hafnium silicate in I4_1md, tetragonal
functional: DFT-PBEsol
hole mass (harmonic mean over directions): 1.681 m_e

TiCa2SiO6 in Fm-3m, cubic, +4.5% (001) biaxial strain, out-of-plane dimension fixed
functional: DFT-PBE
mean electron mass: 1.18 m_e

SC16 aluminum arsenide
functional: MACE-MPA-0 (machine-learned potential)
transverse speed of sound in a polycrystal: 2.985 km/s
elastic Debye temperature: 353.8 K
measured: AlAs (sphalerite, F-43m): Debye temperature = 417 K

MnPb2O4 in Fmmm, orthorhombic
functional: DFT-PBE
net moment: 0.00 μB/atom

ordered AlP0.25As0.75 in Pmm2, orthorhombic, +2% equibiaxial strain in (001)
functional: DFT-PBEsol
volume: 22.7 Å³/atom

Co5SbO12 in C2/m, monoclinic, +0.75% [010]/[001] shear strain
functional: PBE+D3(BJ)
density of states within about 0.4 eV of the Fermi level: 0.619 states/eV per atom
spin polarisation near the Fermi level: -68.64 %
largest spin moment on one atom: 0.679 μB
energy relative to the unstrained cell: 0.020 meV/atom
shear stress: 0.096 GPa

L12 FeNi3 in Pm-3m, cubic, +2.4% equibiaxial strain in (001)
functional: CHGNet 0.3.0 (machine-learned potential)
energy relative to the unstrained cell: 3.208 meV/atom
mean in-plane stress, positive in tension: 2.010 GPa

TiZrPtS6, 2D slab
functional: DFT-PBE
mean electron mass: 1.37 m_e

TiWC in P3m1
functional: DFT-r2SCAN
density of states within about 0.2 eV of the Fermi level: 0.241 states/eV per atom
mean Fermi velocity: 2.320 10⁵ m/s

corundum-type titanium(III) oxide in R-3c, rhombohedral
functional: DFT-PBEsol
remark: doubtful: it includes the strain energy of another functional's geometry
energy of formation: -3.01 eV/atom
measured: formation enthalpy = -3.15 eV/atom (α, 298 K)

hafnium nitride in Fm-3m, cubic, in the TiN lattice
functional: DFT-PBEsol
elastic constant C44: 142.2 GPa
Poisson's ratio (Hill average): 0.314
longitudinal speed of sound in a polycrystal: 7.616 km/s
transverse speed of sound in a polycrystal: 3.964 km/s
elastic Debye temperature: 627.9 K
measured: unstrained HfN (B1, Fm-3m): Debye temperature = 421 K (calorimetric, computed per mole of metal atoms, not per mole of all atoms, low-temperature specific heat); unstrained HfN (cubic, Fm-3m): Poisson's ratio = 0.25

zinc blende boron antimonide
functional: revPBE
volume: 18.5 Å³/atom

cubic Ag2O in Pn-3m
functional: PET-OMat-S (machine-learned potential)
remark: without LO-TO splitting
top optical phonon: 515 cm-1
measured: highest zone-centre phonon = 540 cm⁻¹ (powder, 300 K, far-infrared absorption)

ordered Cd0.5Zn0.5Te in P-4m2, tetragonal, +2.4% (110) biaxial strain, out-of-plane dimension fixed
functional: DFT-r2SCAN
calculated smallest direct gap: 1.113 eV

Ni2FeMn in I-4m2, tetragonal, +2.4% equibiaxial strain in (001)
functional: DFT-PBE
remark: not the ground state
net moment: 1.78 μB/atom

rhombohedral BaTiO3 in R3m, +2% biaxial strain in the (0001) plane
functional: DFT-PBE
energy relative to the unstrained cell: 8.188 meV/atom
mean in-plane stress, positive in tension: 4.876 GPa

CaSrZr2O6 in Pmm2
functional: MACE-MPA-0 (machine-learned potential)
lowest optical phonon at the zone centre (negative if imaginary): 80.92 cm⁻¹

TaMg7 in Fm-3m, cubic, +2% axial strain in the [001] direction
functional: EAM (force field)
volume: 22.0 Å³/atom

CoGaAl2O6 in R3
functional: PBE+U
energy of formation: -2.58 eV/atom

Mn3Rb2CsF9 in P6_3/mmc, hexagonal
functional: PBE+U
lattice constant a: 6.225 Å
lattice constant c: 15.24 Å

ScRh5 in P6/mmm
functional: DFT-PBE
calculated band gap: 0.00 eV

Ge2SnSe2Te in Imm2, orthorhombic, +1.5% [001]/[100] shear strain
functional: PET-OMAD-S (machine-learned potential)
energy relative to the unstrained cell: 0.895 meV/atom
shear stress: 0.740 GPa

Al4NiRhRu2 in R-3m, rhombohedral
functional: DFT-PBE
lattice constant a: 4.205 Å
lattice constant c: 20.59 Å
density: 7.452 g/cm³
mean distance to the nearest neighbour: 2.546 Å
shortest distance from Rh to its first shell of neighbours: 2.579 Å
longest distance from Rh to its first shell of neighbours: 2.580 Å

In7PAs6 in R3, rhombohedral
functional: GFN1-xTB (tight binding)
volume: 27.9 Å³/atom

Zn4Cu2AuPt in Pmmm, orthorhombic
functional: DFT-r2SCAN
calculated band gap: 0.00 eV

trigonal tellurium in P3_221, trigonal, +1.6% equibiaxial strain in (0001)
functional: rev-vdW-DF2
remark: without LO-TO splitting
top optical phonon: 127 cm-1
measured: unstrained Te (P3221): highest zone-centre phonon = 142 cm⁻¹ (Raman)

gallium phosphide in P6_3/mmc, hexagonal, pressure: 1.5 GPa
functional: r²SCAN+rVV10
calculated band gap: 0.36 eV
measured: GaP (phase not stated) at ambient pressure: band gap = 2.26 eV (indirect, approximate)

trigonal indium sulfide in P-3m1, trigonal
functional: PBE+D3(BJ)
lowest optical phonon at the zone centre (negative if imaginary): -90.33 cm⁻¹

iron tetraboride in Pnnm, orthorhombic, +3% equibiaxial strain in (010)
functional: DFT-PBEsol
longest distance from B to its first shell of neighbours: 2.147 Å
strain normal to the (010) plane: -1.015 %

wurtzite magnesium oxide, +1.6% axial strain in the [0001] direction
functional: DFT-PBE
volume: 12.6 Å³/atom
measured: unstrained MgO (Fm-3m): volume = 9.35 Å³/atom (300 K, diffraction)

ordered Ta1.5Nb0.5C in P2_1/m, monoclinic
functional: DFT-r2SCAN
density: 13.13 g/cm³
mean distance to the nearest neighbour: 2.190 Å
lattice constant a: 5.399 Å
lattice constant b: 3.121 Å
lattice constant c: 9.900 Å
β of the conventional cell: 90.12 °

AlGaInN3 in Cm, monoclinic, Cm chemical order, 57% hetero-pairs
functional: DFT-PBE
remark: doubtful: it includes the strain energy of another functional's geometry
energy relative to the Cm order with 71% unlike pairs: 2.621 meV/atom